Simulation summary

A slab model of the (110) surface of V3W6Cr2 (thickness: approx. 8 Å, indexing: ordered cell) was studied in HSE06, where its density of states within about 0.2 eV of the Fermi level equals 0.566 states/eV per atom.
Neutral nickel on the cerium site (NiCe) in hexagonal CeNiZn [P-62m, No. 189] (27-atom simulation cell) was studied in HSE06, where its density of states within about 0.4 eV of the Fermi level equals 0.810 states/eV per atom.
rhombohedral BaPdInGa [R3m, No. 160] was studied in SevenNet-l3i5 (machine-learned potential), where its shear modulus (Hill average) equals 16.81 GPa, its Young's modulus (Hill average) equals 45.08 GPa, its elastic constant C11 equals 79.94 GPa, its elastic constant C12 equals 44.90 GPa, its elastic constant C13 equals 30.74 GPa and its elastic constant C33 equals 60.95 GPa.
A (10-11)-oriented surface of rhombohedral Mn2Bi3 [R-3c, No. 167] (8.5 Å thin film) was studied in r2SCAN, where its work function equals 4.18 eV.
Within HSE06, KThCuS3 [Cmcm] is found to have a calculated widest gap near the Fermi level of 2.990 eV and a calculated gap between filled and empty levels of 2.990 eV. Experiment gives KThCuS3 (Cmcm) an optical gap of 2.95 eV (at an unstated temperature, by optical spectroscopy).
Within PET-OMat-S (machine-learned potential), monoclinic Rh2AlGaGe [Cm, No. 8] is found to have a volume of 15.8 Å³/atom.
hexagonal Pt2B [P63/mmc, No. 194] was studied in MS0, where its density of states within about 0.4 eV of the Fermi level equals 0.485 states/eV per atom.
trigonal Pt2AuAg3 [P-3m1, No. 164] was studied in PBEsol, where its lowest optical phonon at the zone centre (negative if imaginary) equals 60.23 cm⁻¹.
A (100)-oriented surface of tetragonal Be4B [P4/nmm, No. 129] (6.7 Å thin film) was studied in HSE06 (remark: doubtful: it includes the strain energy of another functional's geometry), where its surface energy equals 2.17 J/m2.
Within r2SCAN+SOC, a (11-20)-oriented surface of hexagonal MoN2 [P-6m2, No. 187] (8.7 Å thin film) is found to have a surface energy of 3.26 J/m2.
Within HSE06, a fluorine dopant on an oxygen site (FO) (site 2 of 6) in monoclinic Hf5ZrN4O6 [Cm, No. 8] (doped with 8.33% fluorine) is found to have a calculated widest gap near the Fermi level of 3.916 eV and a calculated gap between filled and empty levels of 0.000 eV.
The (110) surface of ZrTiNbN3 [I4mm] (4.4 Å film) was studied in WC, where its density of states within about 0.2 eV of the Fermi level equals 0.568 states/eV per atom.
rhombohedral Ba2PdCuAl6 [R-3m, No. 166] was studied in HSE06, where its density of states within about 0.4 eV of the Fermi level equals 0.236 states/eV per atom.
Within PBEsol, a neutral vacancy on the germanium sublattice (VGe) (next to 3 Hf and 6 Ti) in trigonal HfTiGe [P31m, No. 157] (27-atom cell, μ_i = μ_i(pure element)) is found to have a formation energy of 3.69 eV.
Within HSE06, a (110)-oriented surface of monoclinic SbAs2Se6 [C2/c, No. 15] (15.8 Å thin film) (remark: doubtful) is found to have a density of states within about 0.2 eV of the Fermi level of 0.173 states/eV per atom.
rhombohedral Ti3W3Al2 [R32, No. 155] was studied in SevenNet-l3i5 (machine-learned potential), where its lowest optical phonon at the zone centre (negative if imaginary) equals 92.09 cm⁻¹.